Simulation summary

tetragonal PbCsCl2Br (P4/mmm)
functional: LDA
computed smallest direct gap: 1.706 eV
measured: PbCsCl2Br (alloy, Pnma): band gap 2.88 eV

cubic ordered Al0.75Ga0.25P (P-43m)
functional: HSE06@PBE
computed smallest direct gap: 2.356 eV

GeSb2S2Te2 (Cm), at 1 GPa
functional: HSE06
remark: doubtful: the gap is so narrow that the bands may be crossed or inverted
computed smallest direct gap: 0.162 eV

hexagonal ZnTe (P6_3mc)
functional: TPSS
computed smallest direct gap: 1.394 eV
measured: ZnTe (P63mc): band gap 2.3 eV (nanostructure, micro-photoluminescence of single nanowires at room temperature)

PtSe2, two-dimensional (2D) nanosheet
functional: revPBE
computed smallest direct gap: 1.558 eV

ScLuAl2O6 (Pmma)
functional: PBE
computed smallest direct gap: 3.727 eV

berlinite (AlPO4) (P3121)
functional: LAK
computed smallest direct gap: 6.324 eV

trigonal Se, +3% strain along the [11-20] axis, no transverse cell relaxation
functional: HSE06@PBE
computed smallest direct gap: 1.133 eV
measured: unstrained Se (P3221): smallest direct gap 1.95 eV (at an unstated temperature)

trigonal Cd3Se2Te (P3m1), P3m1 ordered phase, 33% dissimilar pairs
functional: WC
remark: doubtful: the gap is so narrow that the bands may be crossed or inverted
computed smallest direct gap: 0.033 eV

tetragonal V6Na3N11 (P4bm)
functional: PBEsol
computed smallest direct gap: 1.186 eV

RbLuO2 (R-3m)
functional: PBE
computed smallest direct gap: 3.323 eV

orthorhombic AlInPAs (Pmm2)
functional: PBE+D3
computed smallest direct gap: 0.896 eV

rhombohedral ordered Mg0.5Cd0.5Te (R3m), -3% (0001) biaxial strain
functional: HSE06@PBE
computed smallest direct gap: 2.110 eV

rhombohedral SnPbTe2 (R-3m)
functional: HSE06@PBE
computed smallest direct gap: 0.535 eV

orthorhombic ordered W0.25Mo0.75S2 (Pmm2), 1.5 GPa
functional: HSE06@PBE
computed smallest direct gap: 1.873 eV

tetragonal InNaTe2 (I4/mcm)
functional: PBEsol
computed smallest direct gap: 0.701 eV

tetragonal Ti2CaBaO6 (P4/mmm)
functional: GW (G0W0@PBE)
computed smallest direct gap: 3.461 eV

monoclinic ordered GeS0.5Te0.5 (Cm), +2% (001) biaxial strain
functional: r2SCAN
computed smallest direct gap: 0.776 eV

InScO3 (R3c)
functional: PBE
computed smallest direct gap: 2.934 eV

orthorhombic Zn2MgO3 (Cmc2_1), strained +1.5% in shear between [010] and [100]
functional: HSE06@PBE
computed smallest direct gap: 3.579 eV
measured: Zn2MgO3 (alloy, P63mc): band gap 3.99 eV (film, optical transmission)

ZrSe2 (P42/nmc)
functional: GLLB-SC
computed smallest direct gap: 1.296 eV
measured: ZrSe2 (P-3m1): smallest direct gap 1.61 eV

orthorhombic Hf2LaNaO6 (Amm2), Amm2 symmetry before relaxation
functional: PBEsol
computed smallest direct gap: 4.068 eV

trigonal ordered CdS0.5Se0.5 (P3m1)
functional: GW (G0W0@PBE)
computed smallest direct gap: 1.550 eV

rhombohedral ordered Cd0.5Zn0.5Te (R3m), ε_[11-20] = +2%, uniaxial
functional: HSE06
computed smallest direct gap: 1.390 eV

zincblende Si0.5Ge0.5, -0.75% (001) biaxial strain
functional: HSE06
computed smallest direct gap: 2.588 eV

SnGeC14 (P-4m2), at 16 GPa
functional: PBE0@PBE
computed smallest direct gap: 3.516 eV

monoclinic ordered Sn0.2Si0.8 (Cm), +1% (010) biaxial strain
functional: PBEsol
computed smallest direct gap: 0.405 eV

monoclinic W3S5Se (Cm)
functional: r2SCAN+D3(BJ)-ATM
computed smallest direct gap: 1.280 eV

orthorhombic AlBN2 (Pmm2), 4.5 GPa
functional: r2SCAN+D3(BJ)
computed smallest direct gap: 3.067 eV

cubic TiBaO3, -2.4% strain along the [110] axis, no transverse cell relaxation
functional: GW (G0W0@PBE)
computed smallest direct gap: 3.031 eV
measured: unstrained TiBaO3 (Pm-3m): band gap 3.41 eV (thermal gap from high-temperature equilibrium conductivity (above 600 C), conductivity minimum vs PO2)

hexagonal Tl2CO3 (P6_3/mcm)
functional: PBEsol
computed smallest direct gap: 0.976 eV

antiperovskite SnSr3O
functional: HSEsol
computed smallest direct gap: 0.174 eV